In$_2$B$_2$PAs$_3$ (Cm, monoclinic); PET-OMAD-S (machine-learned potential); bulk modulus 82 GPa
MgAu$_2$Zn$_6$ (C2/m, monoclinic); SevenNet-0 (machine-learned potential); bulk modulus 71 GPa
TiCuNiGa (F$\bar{4}$3m, cubic); PBEsol; bulk modulus 168 GPa
RuNiCo$_4$ (C2/m, monoclinic); SevenNet-l3i5 (machine-learned potential); bulk modulus 197 GPa
Zr2CoNiSb2 (P-4m2); r2SCAN; bulk modulus 139 GPa
BaZnCdGa$_2$ (Imm2, orthorhombic), with the lattice vectors of BaZnInGa$_2$; r2SCAN; bulk modulus 47 GPa
IrSn$_2$ (Fm$\bar{3}$m, cubic); HSE12s; bulk modulus 136 GPa
MgIrLi2 (F-43m); PBEsol; bulk modulus 69 GPa
AuRhS$_2$ (P2/c, monoclinic); PBEsol; bulk modulus 122 GPa
SrCaIr2O6 (C2/m); PBEsol (remark: doubtful); bulk modulus 173 GPa
LaTlSeTe (R3m, rhombohedral); AM05; bulk modulus 33 GPa
La$_2$BiAs (P4/mmm, tetragonal); r2SCAN; bulk modulus 59 GPa
InAlPSb (P3m1, trigonal), with the lattice vectors of InGaPSb; SevenNet-0 (machine-learned potential); bulk modulus 53 GPa
Cd$_2$HgS$_2$Te (Imm2, orthorhombic); MACE-MPA-0 (machine-learned potential); bulk modulus 41 GPa
Sc$_2$IrNi$_2$Pt (C2/c, monoclinic); PET-OMat-S (machine-learned potential); bulk modulus 169 GPa
In2TeS4 (C2/m); BEEF-vdW; bulk modulus 12 GPa
BeCdSiO$_4$ (I$\bar{4}$, tetragonal), with the lattice vectors of BeCdGeO$_4$; r2SCAN; bulk modulus 95 GPa
Sc$_3$Au$_2$Zn$_2$In$_2$ (Cm, monoclinic); r2SCAN; bulk modulus 94 GPa
WC-type MoN (P-6m2); SevenNet-l3i5 (machine-learned potential); bulk modulus 355 GPa; vs lab value: MoN (P63mc): bulk modulus = 345 GPa (powder, synchrotron X-ray diffraction in a diamond anvil cell)
MgCd$_3$S$_2$Se$_2$ (R3m, rhombohedral); PET-MAD-S 1.6 (machine-learned potential); bulk modulus 72 GPa
V2Co3Cu (Amm2); PET-OMat-S (machine-learned potential); bulk modulus 194 GPa
Rh$_3$Ni$_3$Ag$_2$Al$_8$ (P4/mmm, tetragonal); HSE06; bulk modulus 159 GPa
VNiGa (P6$_3$/mmc, hexagonal); r2SCAN; bulk modulus 187 GPa
ScAuGa (C2/m); PET-OMAD-S (machine-learned potential); bulk modulus 104 GPa